We ran DFT-LDA on Ga2BP3 (P3m1) and found that its theoretical band gap is 0.77 eV.
When a 2D sheet of gallium(II) sulfide is calculated with PBE0@PBE, the theoretical band gap is 3.95 eV.
When a 2D sheet of SbInSe2Te (+2% equibiaxial in-plane strain) is calculated with WC, the theoretical band gap is 0.21 eV.
We ran DFT (PBE) on PdNiIn3 (P3m1) and found that its theoretical band gap is 0.00 eV.
When ZnSiN2 (R3m) is calculated with PBE+D3, the theoretical band gap is 0.66 eV.
We ran revPBE on InVP2Br2 (P-6m2) and found that its theoretical band gap is 0.00 eV.
We ran DFT (PBE) on tungsten (Im-3m) and found that its theoretical band gap is 0.00 eV. When W (Im-3m) is measured, the band gap is 0 eV (a metal, no gap).
When GeZn2PSb (P4mm) (6 GPa) is calculated with DFT (PBE), the theoretical band gap is 0.00 eV.
When ZrTaNb2N4 (P3m1) is calculated with DFT (PBE), the theoretical band gap is 0.00 eV.
We ran SCAN on cubic germanium monosulfide (Fm-3m) and found that its theoretical band gap is 0.00 eV. As measured, GeS (phase not stated) has a band gap of 1.65 eV (direct).
When LiInCl4 (R-3m) is calculated with HSE06@PBE, the theoretical band gap is 3.29 eV.
When Y2Sc5GaN8 (C222) is calculated with HSE06 hybrid DFT, the theoretical band gap is 1.37 eV.
We ran rev-vdW-DF2 on ditantalum nitride (I4_1/amd) and found that its theoretical band gap is 0.00 eV. In the lab, Ta2N (phase not stated) shows a band gap of 0 eV (metallic, no gap).
When Zr4In2BO (P-3m1) (4 GPa) is calculated with DFT (PBEsol), the theoretical band gap is 0.00 eV.
When a sheet of Bi3SbTe6 (+0.5% uniaxial strain along a shortest lattice vector) is calculated with r2SCAN meta-GGA, the theoretical band gap is 1.09 eV.
When tellurium-I is calculated with DFT (PBE), the theoretical band gap is 0.16 eV. Experimentally, it has a band gap of 0.32 eV (300 K, direct).
We ran HSE03 on mercuric sulfate (Pmn2_1) (cell parameters taken from CdSO4) and found that its theoretical band gap is 3.13 eV. When unstrained HgSO4 (Pmn21) is measured, the band gap is 4.13 eV (298 K, UV-Vis-NIR transmittance).
We ran PW91 on iron palladium (R-3m) and found that its theoretical band gap is 0.00 eV.
We ran PBE+D3 on Si5C4Ge (Cm) (+0.5% uniaxial strain along [100]) and found that its theoretical band gap is 0.00 eV.
We ran DFT (PBEsol) on Hf2ZrSiO8 (Cmmm) (on the lattice of Hf2ZrTiO8) and found that its theoretical band gap is 2.49 eV.
When AlB3N4 (Pmm2) (at 4.5 GPa) is calculated with HSE06@PBE, the theoretical band gap is 4.06 eV.
We ran DFT (PBEsol) on ordered AlAs0.75P0.25 (P3m1) and found that its theoretical band gap is 1.56 eV.
When aluminum thiophosphate (I222) is calculated with HSE06 hybrid DFT, the theoretical band gap is 3.57 eV.
When Mn6ZnGeC2 (P4/mmm) is calculated with r2SCAN meta-GGA, the theoretical band gap is 0.00 eV.
When ordered Sn0.75Si0.25O2 (Immm) is calculated with SCAN, the theoretical band gap is 2.21 eV.
We ran r2SCAN meta-GGA on Ti2Nb3N5 (P-6m2) (under biaxial strain of +1.6% in the (0001) plane) and found that its theoretical band gap is 0.00 eV.
We ran DFT (PBE) on rock-salt ZrN (Fm-3m) (+3% uniaxial strain along [001]) and found that its theoretical band gap is 0.00 eV. Experiment gives unstrained ZrN (Fm-3m) a band gap of 0 eV (a metal, no gap).
We ran r2SCAN meta-GGA on hexagonal boron nitride and found that its theoretical band gap is 4.15 eV. Experimentally, BN (P63/mmc) has a band gap of 6.4 eV (hexagonal, approximate).
When MgZnO2 (R-3m) (+1% uniaxial strain along [11-20], other dimensions held) is calculated with HSE06+D3(BJ), the theoretical band gap is 3.97 eV. As measured, Mg0.5Zn0.5O (alloy) has a band gap of 4.5 eV (film).
When Li2ZnSnSe4 (I-4) is calculated with HSE06 hybrid DFT, the theoretical band gap is 2.43 eV. Measurements on Li2ZnSnSe4 (Pc) find a band gap of 2.0 eV (powder, diffuse reflectance).
We ran DFT-LDA on VSn2S6 (P-3m1) (-2% biaxial strain in the (0001) plane) and found that its theoretical band gap is 0.00 eV.
When Al3B3N5As (Cm) is calculated with HSE06@PBE, the theoretical band gap is 1.87 eV.